LDA gives Ca3AsCl3 (space group Pm-3m) a bulk modulus of 45 GPa. In experiments on AuCsSe (Cmcm), the volume is 35.34 Å³/atom (diffraction). MACE-MPA-0 (machine-learned potential) predicts that AuCsSe (space group Cmcm) (remark: doubtful: it relaxed to a cell whose proportions differ from the given one's by over 8%) has a volume of 38.8 Å³ per atom.